Simulation summary

Calculations on MnNiAlSn (F-43m) with MS2 (remark: doubtful: it includes the strain energy of another functional's geometry) yield a formation energy of 0.1 eV/atom. Experimentally, Ge (P43212) has a volume of 20.45 Å³/atom (diffraction). With PW91, we obtain for germanium-III a volume per atom of 22 Å^3/atom.